Computed values

r2SCAN+rVV10 predicts that KVBrCl₆ [C2] has an average volume per atom of 28.8 Å³ per atom.
r2SCAN+rVV10 gives rhombohedral graphite (C) an average volume per atom of 8.7 Å³ per atom. Experiment gives C (R-3m) a volume of 8.74 Å³/atom (diffraction).
r2SCAN+rVV10 predicts that KSr₂InBr₆ [R3] has an average volume per atom of 37.7 Å³ per atom.
r2SCAN+rVV10 predicts that HgSb₂ [P3̄m1] has an average volume per atom of 28.6 Å³ per atom.
r2SCAN+U predicts that Li₄GdUO₆ [C2] has an average volume per atom of 11.7 Å³ per atom.
r2SCAN predicts that CeCuGeH [P3̄m1] has an average volume per atom of 15.8 Å³ per atom.
r2SCAN predicts that YHf2F11 [Ibam] has an average volume per atom of 14.4 Å³ per atom.
r2SCAN+rVV10 gives Cs₂Cu₂ZrSe₄ [C222] an average volume per atom of 28.0 Å³ per atom.
r2SCAN gives YSc₄Pt₅ [P4/mmm] an average volume per atom of 18.4 Å³ per atom.
r2SCAN gives RhCuGa6 [Cmmm] an average volume per atom of 17.0 Å³ per atom.
r2SCAN predicts that AgIn₄Ga₅ [C2] has an average volume per atom of 21.5 Å³ per atom.
r2SCAN predicts that VWMo₁₄ [Cmmm] has an average volume per atom of 15.5 Å³ per atom.
r2SCAN gives La2CdGeO6 [R-3] an average volume per atom of 13.0 Å³ per atom.
r2SCAN gives Ta₂MnFe₃ [R3̄m] an average volume per atom of 13.4 Å³ per atom.
r2SCAN predicts that η-carbide Mo₄Ni₂C has an average volume per atom of 12.7 Å³ per atom.
r2SCAN gives LaY2In [Immm] an average volume per atom of 32.0 Å³ per atom.